First-principles data

SevenNet-0 (machine-learned potential) gives Nb2TaK3O9 (P4/mmm, no. 123) a minimum optical phonon frequency ω_min at the Γ point (imaginary modes negative) of -192.2 cm^-1. optB88-vdW gives ReMo2WS8 (Pmm2, no. 25) (-1.5% [001] uniaxial strain) (remark: doubtful: the average over energy may be far from the value at the Fermi level itself, and can even change the other way) an average DOS within approximately ±0.4 eV of the Fermi level of 0.242 states/eV per atom. PBE+D3(BJ) predicts that Ga4S3Se3 (P2/m, no. 10) (remark: doubtful) has an average DOS within approximately ±0.2 eV of the Fermi level of 0.173 states/eV per atom. PBE0@PBE predicts that Zn3Cd3S5Se (Cm, no. 8) has a computed Eg of 3.07 eV. PET-OMat-S (machine-learned potential) predicts that Mo2WTaC4 (P-6m2, no. 187) (+3% [1-100] uniaxial strain) has an E_strained − E_unstrained of 4.580 meV per atom and a uniaxial stress σ (positive in tension) of 4.149 GPa. rev-vdW-DF2 predicts that Ge3Cl8 (P2_1/c, no. 14) (+0.8% [010] uniaxial strain) has a distance from Ge to its farthest first-shell neighbor of 2.492 Å and an average transverse strain of -0.194 %. LDA predicts that SnSrSe2 (R-3m, no. 166) has a hole effective mass (harmonic mean over directions) of 0.326 m_e. As measured, unstrained BN (h-BN, P63/mmc) has a band gap of 6.1 eV. GW (G0W0@PBE) predicts that w-BN (P63mc) (+1.5% uniaxial strain along [0001]) has a computed Eg of 6.64 eV. PET-OMat-S (machine-learned potential) gives Al4NiRu (I4/mmm, no. 139) ((001) biaxial strain, ε = -1.5%) a volume per atom of 15.8 Å³/atom. PBE gives a sheet of ZrSnTe4 (-2% biaxial strain in its plane) a mean nearest-neighbour (NN) spacing of 2.909 Å, a thickness between the outermost atoms of 3.641 Å, a shortest Zr–neighbor distance in the first coordination shell of 2.896 Å and a distance from Zr to its farthest first-shell neighbor of 2.906 Å. PBEsol predicts that Al3Y2N5 (Immm, no. 71) (remark: without LO-TO splitting) has a highest-frequency Γ mode without LO–TO splitting of 733 cm^-1. PBEsol gives ZrTiSiGe (Pm) (-0.8% uniaxial strain along [010]) a computed Eg of 0.00 eV. r2SCAN gives TaYS4 (C2/c, no. 15) a S-site bond distance averaged over the first neighbor shell of 2.389 Å. Experiment gives unstrained HfO2 (P21/c) a volume of 11.53 Å³/atom (diffraction). PET-MAD-S 1.6+D3(BJ) (machine-learned potential) predicts that rutile HfO2 ((001) biaxial strain, ε = -2%) has a volume per atom of 12.1 Å³/atom. WC gives PtMo (P-6m2, no. 187) ((0001) biaxial strain, ε = -3%) a volume per atom of 14.5 Å³/atom. PET-MAD-S 1.6 (machine-learned potential) predicts that AlGaAs2 (Cm, no. 8) has a ΔEf of -0.52 eV/atom. PET-MAD-S 1.6 (machine-learned potential) gives WHfO5 (I4mm, no. 107) a volume per atom of 19.1 Å³/atom. PBE predicts that Co3Pd (Imm2) (no spin) has an a of 2.577 Å, a lattice parameter b of 8.257 Å, a lattice constant c of 4.390 Å, a crystallographic density Dx of 10.07 g/cm³ and a mean nearest-neighbour (NN) spacing of 2.485 Å. HSE06@PBE predicts that Al8P7As (R3, no. 146) has a computed Eg of 1.61 eV. PBEsol predicts that SnSi5 (P3m1, no. 156) ((0001)-plane biaxial strain: +1%, cell clamped out of plane) has a computed Eg of 0.15 eV. PBEsol gives TiTaO4 (P-42_1m, no. 113) (in the TaNbO4 lattice) a mean nearest-neighbour (NN) spacing of 2.003 Å and a mean distance between the titanium site and the 6 closest atoms of 2.043 Å. PET-OMAD-S (machine-learned potential) gives Sn3Sb2Te6 (C2/m, no. 12) ((010) biaxial strain, ε = +1.5%) a volume per atom of 32.5 Å³/atom. PBE predicts that GeSc2Se2Te2 (Pmm2, no. 25) ((010) biaxial strain, ε = +1.5%) has an E_strained − E_unstrained of 3.644 meV per atom and an average in-plane normal stress (+ tensile, − compressive) of 1.566 GPa. MACE-MPA-0 (machine-learned potential) gives Hg2SSe (P-4m2, no. 115) a minimum optical phonon frequency ω_min at the Γ point (imaginary modes negative) of 16.94 cm^-1. PBE gives VCu3O4 (I-42m, no. 121) (P = 2 GPa) an a of 4.567 Å, a lattice constant c of 8.998 Å, a crystallographic density Dx of 5.407 g/cm³, a mean nearest-neighbour (NN) spacing of 1.874 Å, a shortest O–neighbor distance in the first coordination shell of 1.775 Å and a distance from O to its farthest first-shell neighbor of 1.775 Å. SCAN gives Al3NPAs (Imm2, no. 44) (remark: doubtful) a hole effective mass (harmonic mean over directions) of 0.365 m_e. WC predicts that sinoite (Si2N2O) ((100)-plane biaxial strain: +3%, cell clamped out of plane) has a hole effective mass (harmonic mean over directions) of 1.944 m_e. GW (G0W0@LDA) predicts that InSc2N3 (P-3m1, no. 164) has a computed Eg of 2.19 eV. r2SCAN+rVV10 gives Al2KRbH8 (Cmmm, no. 65) a volume per atom of 11.8 Å³/atom. PBE gives V3TaC4 (Pm-3m, no. 221) an average DOS within approximately ±0.2 eV of the Fermi level of 0.557 states/eV per atom, a G_VRH of 214.6 GPa, an E_Hill of 522.0 GPa, a c11 of 660.7 GPa, a c12 of 129.7 GPa and a c44 of 186.1 GPa. PBE gives TiSiC2 (P-4m2) a computed Eg of 0.44 eV. GFN1-xTB (tight binding) predicts that AlGa3P3Sb (Pmm2, no. 25) (remark: without LO-TO splitting) has a highest-frequency Γ mode without LO–TO splitting of 401 cm^-1.